DFT results

| Formula | Space group | Case | Method | Remark | Calculated smallest direct gap [eV] | measured |
|---|---|---|---|---|---|---|
| zinc-blende BeSe | F-43m, #216 | [110] axis strained uniaxially by -2.4% | DFT-PBE | - | 4.136 | unstrained BeSe (zincblende, F-43m): smallest direct gap 5.5 eV (direct gap at zone centre) |
| fluorite-type SrCl2 | Fm-3m, #225 | - | GW (G0W0 from LDA) | - | 8.057 | band gap 7.5 eV |
| calcite CaCO3 | R-3c, #167 | at p = 20 GPa | HSE06@PBE | - | 7.489 | - |
| layered hexagonal MgMoN2 | - | at p = 12 GPa | DFT (r2SCAN) | - | 1.827 | - |
| trigonal BeZnS2 | P3m1, #156 | ε_biax = +3% in the (0001) plane | DFT (LDA) | - | 3.006 | - |
| zinc-blende GaN | F-43m | - | HSE06@PBE | - | 3.010 | band gap 3.23 eV (zincblende, 298 K) |
| tetragonal Cd2ZnSeTe2 | I-4m2, #119 | - | WC | - | 0.524 | - |
| trigonal CaCd2P2 | P-3m1, #164 | ε_biax = +2.4% in the (0001) plane | GW (G0W0 from PBE) | - | 1.163 | unstrained CaCd2P2 (P-3m1): band gap 1.58 eV (powder, photoluminescence) |
| tetragonal In2AlPSb2 | I-4m2, #119 | - | HSE06@PBE | - | 0.835 | - |
| antifluorite K2Se | - | using the K2S cell parameters | DFT-PBEsol | - | 2.602 | - |
| tetragonal BaCuSF | P4/nmm, #129 | - | DFT-PBEsol | - | 1.504 | band gap 3.2 eV (298 K, bulk sample, undoped) |
| delta-HAlO2 | Pmn21, #31 | - | DFT-PBE | - | 5.736 | - |
| rhombohedral NaN3 | R-3m, #166 | +3% strain along the [11-20] axis, no transverse cell relaxation | HSE06@PBE | - | 5.729 | - |
| Nowotny–Juza LiZnN | - | ε_biax = +3% in the (111) plane | PBE0@PBE | doubtful: a single step from semilocal orbitals may not be sound here | 2.110 | unstrained LiZnN (F-43m): band gap 1.98 eV (photoacoustic spectroscopy) |
| cubic CsAu | Pm-3m, #221 | ε_biax = +1.6% in the (110) plane | PBE+SOC | - | 1.014 | - |
| β-Y2Si2O7 | - | - | HSE06@PBE | - | 6.692 | - |